compound, space group, theory, theoretical bandgap [eV], measured
rutile manganese(II) fluoride, "P42/mnm, no. 136", DFT-HSE06, 4.8, band gap = 9.0 eV (rutile)
zinc-blende CdS, F-43m, TASK, 2.7, "band gap = 2.42 eV (sphalerite, 298 K)"
SrWN3, P1, DFT-r2SCAN, 1.3, -
ordered Bi2Te1.5S1.5, "Cm, no. 8", DFT-HSE06, 0.6, "Bi2Te1.5S1.5 (alloy, R-3m): band gap = 0.2 eV (ARPES at 10-80 K)"
Ag3HfTe4, "P-43m, no. 215", DFT-r2SCAN, 0.0, -
LaO4Y, "P21/m, no. 11", r2SCAN0, 6.4, -
GaAs (gallium arsenide), -, evGW0, 1.6, "band gap = 1.42 eV (300 K, bulk)"
CdCu2GeS2Se2, "Pmn21, no. 31", DFT-r2SCAN, 0.5, -
Zr2N2Se, P63/mmc, G0W0 with spin-orbit coupling, 1.2, -
O4SnTi, "P-421m, no. 113", DFT-HSE06, 3.5, -
BCu2S3, "Cmc21, no. 36", DFT-HSE06, 0.0, -
GeNa2Se4Sr, "I-42m, no. 121", DFT-HSE06, 2.6, -